{"compound": "FeCl2", "space_group": "C2/m", "method": "r²SCAN", "remark": "not the ground state", "largest spin moment on one atom [μB]": 3.483, "lab value": "FeCl2 (hexagonal, R-3m): ordered moment = 4.4 μB (for Fe, neutron diffraction)"}
{"compound": "In7Te10", "space_group": "R32", "system": "+2.4% biaxial strain in the (11-20) plane", "method": "GGA-PBEsol", "energy relative to the unstrained cell [meV/atom]": 4.417, "mean in-plane stress, positive in tension [GPa]": 0.786}
{"compound": "Os2EuC2", "space_group": "Fddd", "method": "PBE+U", "energy of formation [eV/atom]": 0.15}
{"compound": "ZnGaInO4", "space_group": "R3m", "system": "(0001) biaxial strain, ε = -1.5%", "method": "HSE03", "theoretical smallest direct gap [eV]": 2.573, "lab value": "unstrained ZnGaInO4 (R-3m): band gap = 3.27 eV (powder, optical gap)"}
{"compound": "GeSc2Se2Te2", "space_group": "R3m", "method": "rVV10", "energy of formation [eV/atom]": -1.06}
{"compound": "Sn4ZrS8Se2", "space_group": "P3m1", "method": "PET-MAD-S 1.6 (machine-learned potential)", "remark": "doubtful: it includes the strain energy of another functional's geometry", "energy of formation [eV/atom]": -0.75}
{"compound": "SnCdCu2O4", "space_group": "C2/m", "method": "r²SCAN", "mean electron mass [m_e]": 0.47}
{"compound": "Co3RhRu4", "space_group": "Pmm2", "method": "SevenNet-l3i5 (machine-learned potential)", "lowest optical phonon at the zone centre (negative if imaginary) [cm⁻¹]": 66.88}
{"compound": "Ga3ScMg2O8", "space_group": "R-3m", "method": "SevenNet-l3i5 (machine-learned potential)", "shear modulus (Hill average) [GPa]": 66.39, "Young's modulus (Hill average) [GPa]": 173.8, "elastic constant C11 [GPa]": 258.2, "elastic constant C12 [GPa]": 110.8, "elastic constant C13 [GPa]": 88.68, "elastic constant C33 [GPa]": 274.9}
{"compound": "Pb2IrMnY2", "space_group": "P-4m2", "system": "in the unit cell of Y2MnCoPb2", "method": "RPBE", "density of states at the Fermi level [states/eV per atom]": 0.685, "spin polarisation near the Fermi level [%]": 59.10, "largest spin moment on one atom [μB]": 3.779}
{"compound": "SrMg2Al2", "space_group": "Cm", "method": "GGA-PBEsol", "density of states within about 0.2 eV of the Fermi level [states/eV per atom]": 0.420}
{"compound": "alpha-Ti", "method": "r²SCAN", "remark": "without LO-TO splitting", "top optical phonon [cm-1]": 172}
{"compound": "Ga3SbS4", "space_group": "I4/mmm", "system": "-1.5% biaxial strain in the (001) plane", "method": "r²SCAN", "energy relative to the unstrained cell [meV/atom]": 3.925, "mean in-plane stress, positive in tension [GPa]": -2.183}
{"compound": "La2Lu2N3F3", "space_group": "Pm", "system": "+1% biaxial strain in the (001) plane", "method": "MACE-MPA-0 (machine-learned potential)", "energy relative to the unstrained cell [meV/atom]": 1.371, "mean in-plane stress, positive in tension [GPa]": 1.343}
{"compound": "PtMn3", "space_group": "Pm-3m", "system": "on the lattice of PtNi3", "method": "LAK", "net moment [μB/atom]": 2.85}
{"compound": "NiCuCl4", "space_group": "Cmmm", "method": "AM05", "remark": "doubtful: it relaxed to a cell whose proportions differ from the given one's by over 8%", "density of states within about 0.2 eV of the Fermi level [states/eV per atom]": 0.713, "spin polarisation near the Fermi level [%]": 43.17, "largest spin moment on one atom [μB]": 0.914}
{"compound": "Ge2SnTiO6", "space_group": "P4mm", "method": "PBEsol+U", "hole mass (harmonic mean over directions) [m_e]": 0.759}
{"compound": "B20 RuGe", "method": "GW (G0W0 from PBE)", "remark": "doubtful: the step to a band edge, which was taken from another method's bands, may not hold here", "theoretical smallest direct gap [eV]": 0.340, "lab value": "band gap = 0.15 eV (B20 cubic, ceramic, electrical resistivity)"}
{"compound": "ordered Ta0.4Nb0.6N", "space_group": "P-6m2", "method": "GGA-PBEsol", "volume [Å³/atom]": 10.7}
{"compound": "CuPt-ordered In0.5Ga0.5Sb", "method": "GGA-PBEsol", "energy of formation [eV/atom]": -0.07}
{"compound": "VBiS4", "space_group": "P-6m2", "system": "+2.4% [1-100] uniaxial strain, lateral dimensions fixed", "method": "PBE+D3(BJ)", "mean distance to the nearest neighbour [Å]": 2.573, "shortest distance from S to its first shell of neighbours [Å]": 2.429, "longest distance from S to its first shell of neighbours [Å]": 2.726}
{"compound": "Ni2K2Si2O7", "space_group": "P-31m", "method": "PBE+U", "energy of formation [eV/atom]": -2.35}
{"compound": "VNb", "space_group": "Cmmm", "method": "GGA-PBE", "volume [Å³/atom]": 15.9}
{"compound": "Hf2SrBaO6", "space_group": "Fm-3m", "method": "HSE06@PBE", "theoretical band gap [eV]": 5.44}